First-principles data

Within r2SCAN+rVV10, Pt2VSe6 (P21/m) is found to have a volume of 22.1 Å³ per atom.
Within r²SCAN, NdAgPb (P6_3mc) is found to have a colour CIELAB (L*) of 78, a colour CIELAB (a*) of 0.00, a colour CIELAB (b*) of 6 and a colour CIELAB (C*) of 6.
Within r²SCAN, Y2Sc4Si3O2 (I4/mmm) is found to have a magnetisation of 0.046 T and a spin polarisation at Fermi level of 7 %.
Within r²SCAN, MnCo2InC (P4/mmm) is found to have a field gradient Vzz (Mn) of -10.8 ×10²¹ V/m², a field gradient's asymmetry (Mn) of 0.02, a quadrupole coupling size (Mn) of 86.5 MHz, a highest NQR line (Mn) of 25.9 MHz, a field gradient Vzz (Co) of -1.60 ×10²¹ V/m² and a field gradient's asymmetry (Co) of 0.89.
BaCoNpO5 (C2/c) was studied in r2SCAN+U, where its calculated least direct gap equals 2.05 eV and its calculated band gap with spin-orbit coupling equals 1.36 eV.
As measured, ZrSnS3 (Pnma) has a band gap of 1.16 eV (powder, optical measurement). ZrSnS3 (P2_1/m) was studied in r2SCAN+rVV10, where its calculated least direct gap equals 0.53 eV and its calculated band gap with spin-orbit coupling equals 0.28 eV.
Within r²SCAN, Rb2HgF6 (Fm-3m) is found to have a mean Bader basin volume (Rb) of 25.5 Å³, a mean Bader basin volume (Hg) of 13.5 Å³ and a mean Bader basin volume (F) of 16.4 Å³.
Li4EuN2 (I4_1/amd) was studied in r²SCAN, where its interband ε2 (0.5 eV) equals 7.8, its interband ε2 (0.75 eV) equals 5.9, its interband ε2 (1 eV) equals 4.4, its interband ε2 (1.25 eV) equals 5.6, its interband ε2 (1.5 eV) equals 4.0 and its interband ε2 (2 eV) equals 3.0.